## RhIrSe6 (P-1), 193Ir Mössbauer spectrum
r2SCAN meta-GGA results
iridium quadrupole splitting Δ: 1.28 mm/s
main component Vzz of the EFG tensor at Ir: 7.67 ×10²¹ V/m²
η of the EFG at Ir: 0.73

## Ga2Ir2Sr (Fddd, orthorhombic)
r2SCAN meta-GGA results
main component Vzz of the EFG tensor at Ir: 32.0 ×10²¹ V/m²
η of the EFG at Ir: 0.08

## alpha-B, B(i)
r2SCAN with HSE06 band edges results
remark: further charges may be stable
charge-state transition level (1+/0) referenced to the VBM: 1.05 eV
charge-state transition level (1+/0) under the CBM: 1.05 eV
charge-state transition level (0/1-) referenced to the VBM: 1.61 eV
charge-state transition level (0/1-) under the CBM: 0.49 eV

## Zn2AuCa8 (C2/m, monoclinic)
r2SCAN meta-GGA results
shortest Ca–Zn distance: 3.05 Å
shortest Ca–Au distance: 3.15 Å

## C14 Laves phase Fe2Nb (P6_3/mmc, hexagonal)
r2SCAN + spin-orbit coupling results
magnetocrystalline anisotropy energy per unit volume: -0.14 MJ/m³
magnetic anisotropy energy (MAE): -0.018 meV per magnetic atom

## chalcopyrite InAgSe2, r2SCAN+rVV10 optimized structure
G₀W₀@r2SCAN results
computed min. direct gap: 1.09 eV
experiment: band gap 1.22 eV (single crystal, 295 K, optical absorption edge)

## Ga2IrRhLi4 (P-4m2, tetragonal)
r2SCAN meta-GGA results
main component Vzz of the EFG tensor at Ir: -0.48 ×10²¹ V/m²
η of the EFG at Ir: 0.00
unsigned quadrupole coupling constant (QCC) of Ir: 9.40 MHz
highest zero-field quadrupole resonance frequency of the Ir nuclei: 4.70 MHz

## MgCu2O4 (Cmcm, orthorhombic)
r2SCAN meta-GGA results
velocity of the slowest spin waves: 36 km/s

## FeMoNb6 (I4/mmm, tetragonal)
r2SCAN + spin-orbit coupling results
magnetocrystalline anisotropy energy per unit volume: 0.018 MJ/m³
magnetic anisotropy energy (MAE): 0.015 meV per magnetic atom

## K6Si2O7 (P2_1/c, monoclinic), temperature: 300 K
r2SCAN meta-GGA results
phonon frequency at which cumulative κ_lat reaches 90% of the total: 183 1/cm

## SrFe2IrO6(O2) (P-1)
r2SCAN+U results
main component Vzz of the EFG tensor at Ir: -9.43 ×10²¹ V/m²
η of the EFG at Ir: 0.31
unsigned quadrupole coupling constant (QCC) of Ir: 186 MHz
highest zero-field quadrupole resonance frequency of the Ir nuclei: 94.5 MHz

## KCe2InBr8 (P2/m)
HSE06 hybrid DFT results
computed min. direct gap: 3.40 eV

## NbTi5C3 (C2/m, monoclinic)
r2SCAN meta-GGA results
a* value: -1
C* (CIELAB color): 1

## Zn3AgPt2 (P4/mmm, tetragonal)
r2SCAN meta-GGA results
main component Vzz of the EFG tensor at Pt: 16.0 ×10²¹ V/m²
η of the EFG at Pt: 0.00

## h-BN (P6_3/mmc, hexagonal), C(N)–Va(N)
HSE06 hybrid DFT results
remark: shallow levels aren't counted
highest stable charge state q_max: 1 e
most negative thermodynamically stable charge state: -2 e

## As2TeSe2 (C2/m, monoclinic), Mn(As), 4i site, fractional coordinates 0.3, 0, 0.86, growth regime where this defect forms most readily
r2SCAN+rVV10 with HSE06 band edges results
remark: further charges may be stable
E_form at the VBM (q = +1): 0.08 eV
E_form at the VBM (q = 0): 0.32 eV
E_form at the VBM (q = -1): 0.68 eV

## Co8HfSc3 (R3m, rhombohedral)
r2SCAN + spin-orbit coupling results
orbital moment μL of Hf for spins parallel to the a axis: -0.030 μ_B

## orthorhombic Ir2Si(001) contact on rhombohedral Sb2TeSe2(0001)
r2SCAN+rVV10 with HSE06 band edges results
remark: this method failed a lab check: a barrier's change between two metals on one substrate
n-type Schottky barrier height: 0.07 eV
p-type Schottky barrier height: 0.26 eV

## Pt2NiMo (I4/mmm, tetragonal)
r2SCAN meta-GGA results
main component Vzz of the EFG tensor at Mo: 1.57 ×10²¹ V/m²
unsigned quadrupole coupling constant (QCC) of Mo: 0.837 MHz
highest zero-field quadrupole resonance frequency of the Mo nuclei: 0.251 MHz

## Ga2Sc5Ge (I4/mcm, tetragonal)
r2SCAN meta-GGA results
TC: 26 K
molecular-field ordering temperature: 31 K
Weiss temperature: 31 K
magnon energy bandwidth: 140 meV

## PtLa2BaO5 (P4/mbm, tetragonal), La(Ba), defect formation energy minimized over growth conditions
r2SCAN with HSE06 band edges results
defect formation energy E^f for a mid-gap Fermi level: 1.87 eV

## Ni3Ti-type Pt3Zr, n-type carriers
r2SCAN + spin-orbit coupling results
remark: The undoped crystal's own electrons and holes change the coefficient by 10 μV/K or more up to 10²¹ per cm³ at 300 K, up to 10²¹ at 600 K and up to 10²¹ at 900 K, and the second set's often at heavier doping and lower temperature too. Those values, of which some even have their sign reversed, hang on the overlap, and on giving electrons and holes the same relaxation time
thermopower at 900 K for a doping level of 1e+18 cm⁻³: 2 uV/K
thermopower at 900 K for a doping level of 1e+19 cm⁻³: 2 uV/K
thermopower at 900 K for a doping level of 1e+20 cm⁻³: 1 uV/K

## Co2Fe (C2/m, monoclinic)
r2SCAN + spin-orbit coupling results
μ_orb of Fe (spins ∥ [−0.32 0 1]): 0.052 μ_B
orbital magnetic moment of iron with spins along the b axis: 0.052 μ_B

## SrAlIrO6 (P312)
r2SCAN meta-GGA results
main component Vzz of the EFG tensor at Ir: 10.1 ×10²¹ V/m²
η of the EFG at Ir: 0.80
unsigned quadrupole coupling constant (QCC) of Ir: 200 MHz
highest zero-field quadrupole resonance frequency of the Ir nuclei: 110 MHz

## TlAuThTe3 (Cmcm)
r2SCAN+rVV10 results
main component Vzz of the EFG tensor at Au: -4.22 ×10²¹ V/m²
η of the EFG at Au: 0.22
unsigned quadrupole coupling constant (QCC) of Au: 55.8 MHz
highest zero-field quadrupole resonance frequency of the Au nuclei: 28.1 MHz

## In3IrY3Ge2 (P-62m, hexagonal), 193Ir Mössbauer resonance
r2SCAN meta-GGA results
iridium quadrupole splitting Δ: 0.91 mm/s
main component Vzz of the EFG tensor at Ir: 5.87 ×10²¹ V/m²
η of the EFG at Ir: 0.00

## monoclinic SiAs (C2/m, monoclinic)
r2SCAN + spin-orbit coupling results
remark: The undoped crystal's own electrons and holes change the coefficient by 10 μV/K or more up to 10¹⁸ per cm³ at 900 K, and the second set's often at heavier doping and lower temperature too. Those values hang on the gap, and on giving electrons and holes the same relaxation time. r2SCAN usually makes a gap too narrow. HSE06 gives these bands a gap of 1.52 eV
intrinsic Seebeck coefficient along the direction of highest electrical conductivity at 600 K: 225 uV/K

## tetragonal TaP(001)/rhombohedral Ga2O3(01-12)
r2SCAN+rVV10 results
interface dipole: 0.38 eV

## RbCuUS3 (Cmcm)
r2SCAN meta-GGA results
normalized first moment of the occupied U 5f projected density of states about EF: -1.11 eV
S 3p electron count per atom (filled states): 4.7
normalized first moment of the occupied S 3p projected density of states about EF: -3.67 eV

## Y3InSe (Pnma)
r2SCAN+rVV10 results
E_hull: 20 meV atom⁻¹
cohesive energy (E_coh): 4.78 eV/atom
DOS at the Fermi level: 0.49 per eV per atom
γ_band: 5.75 mJ/(mol K²)
theoretical density: 5.62 g/cm^3

## Mg2AuAlSe4 (I-42m), holes
HSE06 + spin-orbit coupling results
thermopower at room temperature for a doping level of 1e+18 cm⁻³: 731 uV/K
thermopower at room temperature for a doping level of 1e+19 cm⁻³: 533 uV/K
thermopower at room temperature for a doping level of 1e+20 cm⁻³: 337 uV/K
thermopower at room temperature for a doping level of 1e+21 cm⁻³: 151 uV/K

## AuPdLaCa (Amm2, orthorhombic)
r2SCAN meta-GGA results
main component Vzz of the EFG tensor at Au: -9.72 ×10²¹ V/m²
η of the EFG at Au: 0.03
unsigned quadrupole coupling constant (QCC) of Au: 129 MHz
highest zero-field quadrupole resonance frequency of the Au nuclei: 64.3 MHz